Computed values

Q: What does mBJ give for HfZr2Se3S3 (space group P1)?
A: The computed Eg is 1.1 eV.

Q: What does PET-OMAD-S (machine-learned potential) give for AgTaCu2 (space group P-6m2)?
A: The modulus of rigidity (Hill average) is 28.83 GPa, the VRH Young's modulus is 81.04 GPa, the single-crystal elastic constant C11 is 176.8 GPa, the single-crystal elastic constant C12 is 155.9 GPa, the single-crystal elastic constant C13 is 87.95 GPa and the single-crystal elastic constant C33 is 266.0 GPa.

Task: estimate the HSE06 result for Rb4RuO4 (space group C2/m).
Answer: volume per atom 22 Å³/atom

Q: What does PBEsol give for HfNbSi4C6 (space group Cm)?
A: The E_form is 0.0 eV per atom.

Q: What does TM give for PtSeO4 (space group I-4)?
A: The electron effective mass is 0.69 mₑ.

Task: estimate the vdW-DF-cx result for L12 Ni3Ge (remark: without LO-TO splitting).
Answer: maximum zone-center phonon frequency (no LO-TO splitting) 293 cm-1

Task: estimate the SevenNet-0+D3(BJ) (machine-learned potential) result for CsRbLiSb (space group P21/m) (remark: doubtful: it relaxed to a cell whose proportions differ from the given one's by over 8%).
Answer: modulus of rigidity (Hill average) 6.03 GPa, VRH Young's modulus 15.20 GPa, Poisson's ratio (Voigt–Reuss–Hill average) 0.261, polycrystalline longitudinal elastic wave velocity vl 2.290 km/s, transverse sound velocity vt of the polycrystalline aggregate 1.302 km/s and θD from the mean sound velocity 125.5 K

Q: What does AM05 give for TiRhZn (space group P4mm)?
A: The D(E) averaged from about 0.2 eV below to about 0.2 eV above EF is 0.584 states/eV per atom.

Task: estimate the PBEsol result for antiperovskite Er3InC (remark: not the ground state).
Answer: volume per atom 23 Å³/atom

Task: estimate the r2SCAN result for Cu2HgSnTe4 (space group I-42m) (+1.5% biaxial strain parallel to (001)) (remark: without LO-TO splitting).
Answer: maximum zone-center phonon frequency (no LO-TO splitting) 183 cm-1

Q: What does HSE06 give for Ti4Mn (space group I4/m)?
A: The lowest zone-center optical phonon frequency (negative if imaginary) is 100.7 cm-1.

Q: What does PBEsol give for LaInSb2Te6 (space group Imm2) (remark: doubtful)?
A: The D(E) averaged from about 0.2 eV below to about 0.2 eV above EF is 0.381 states/eV per atom.

Q: What does PBEsol give for Li2AgAsS4 (space group I-42m)?
A: The θD from the mean sound velocity is 249.5 K.

Task: estimate the PBEsol result for TiAuGa (space group F-43m) (-2.4% biaxial strain parallel to (001)).
Answer: volume per atom 18 Å³/atom

Task: estimate the HLE17 result for BaNb2O6 (space group C2/m) (-2.4% strain applied along the [001] axis).
Answer: computed Eg 3.7 eV
In experiments on unstrained BaNb2O6 (C2221), the band gap is 3.84 eV (powder, diffuse reflectance).

Q: What does PET-MAD-S 1.6 (machine-learned potential) give for YZrCu2Al2 (space group P-6m2)?
A: The lowest zone-center optical phonon frequency (negative if imaginary) is 118.7 cm-1.

Task: estimate the HSE06 result for Cs2NiF6 (space group Fm-3m).
Answer: computed Eg^dir 4.517 eV

Q: What does LDA give for CsTlGeCl5Br (space group Imm2)?
A: The average high-frequency dielectric constant is 3.600 and the directionally averaged long-wavelength refractive index is 1.897.

Task: estimate the r2SCAN result for MgHg3SeTe2S (space group Pm).
Answer: ρ 6.662 g/cc, mean NN distance 2.637 angstrom, lattice constant a 7.669 angstrom, unit-cell parameter b 4.449 angstrom, c lattice constant 7.679 angstrom and interaxial angle β in the conventional cell 109.3 deg

Task: estimate the r2SCAN result for NaAgS (space group F-43m).
Answer: electron effective mass 0.13 mₑ

Task: estimate the OFR2 result for Mo (+1.6% biaxial strain parallel to (111)).
Answer: volume per atom 16 Å³/atom
In the lab, unstrained Mo (Im-3m) shows a volume of 15.58 Å³/atom (diffraction).

Task: estimate the LDA (VWN) result for Ba2PdLi (space group R3m).
Answer: D(E) averaged from about 0.2 eV below to about 0.2 eV above EF 0.977 states/eV per atom and mean Fermi speed 2.751 10⁵ m/s

Task: estimate the r2SCAN result for rutile MoO2 (remark: without LO-TO splitting).
Answer: maximum zone-center phonon frequency (no LO-TO splitting) 604 cm-1
As measured, MoO2 (monoclinic, P21/c) has a highest zone-centre phonon of 740 cm⁻¹ (film, Raman spectroscopy).

Q: What does PBEsol give for Cd2SnGeN4 (space group I-4) (on the lattice of Zn2SnGeN4) (remark: doubtful)?
A: The average high-frequency dielectric constant is 7.483 and the directionally averaged long-wavelength refractive index is 2.736.